Computed values

Formula & Space group & System & Method & Volume [Å³ per atom] & experiment \\
\hline
ordered MgS$_{0.25}$Te$_{0.75}$ & Cm & biaxially strained by -2% in the (001) plane & PBEsol+D3(BJ) & 28.8 & - \\
cadmium germanium phosphide chalcopyrite & - & under uniaxial strain of -1.5% in the [001] direction & optB88-vdW & 23.4 & unstrained CdGeP2 (I-42d): volume 22.15 Å³/atom (diffraction) \\
CdCaBaAs$_2$ & Cmc2$_1$ & - & r2SCAN & 28.5 & - \\
In$_3$Ba$_2$Si & Amm2 & - & PET-OMat-S (machine-learned potential) & 34.1 & - \\
ordered In$_{0.5}$Ga$_{0.5}$As$_{0.25}$P$_{0.5}$Sb$_{0.25}$ & P2 & biaxially strained by -1% in the (100) plane & MACE-MPA-0 (machine-learned potential) & 26.4 & - \\
hexagonal nickel nitride & - & - & r2SCAN & 9.6 & - \\
antimony(III) oxyfluoride (SbOF) & R$\bar{3}$m & - & PET-OMat-S (machine-learned potential) & 16.1 & SbOF (Pnma): volume 16.62 Å³/atom (diffraction) \\
Al$_4$Ta & R$\bar{3}$m & - & HSE06 & 16.8 & - \\
SnIrNiMn & Pmmm & - & r2SCAN & 14.7 & - \\
Cu$_4$ZrLi & F$\bar{4}$3m & - & PBEsol & 13.5 & - \\
ZnBeSe$_2$ & R3m & - & MACE-MPA-0 (machine-learned potential) & 20.6 & - \\
Mn2N & Pnnm & - & PET-OMat-S (machine-learned potential) & 9.8 & - \\
Ca$_2$Rb$_2$H$_4$ClF & I4/mmm & - & LDA & 18.6 & - \\
γ-TiAl & P4/mmm & -3% uniaxial strain along [001] & optB88-vdW & 16.2 & - \\
VMo & Pm$\bar{3}$m & - & LDA & 13.7 & - \\
ordered GaP$_{0.2}$As$_{0.2}$Sb$_{0.6}$ & Imm2 & pressure: 1 GPa & PBEsol+D3 & 25.1 & - \\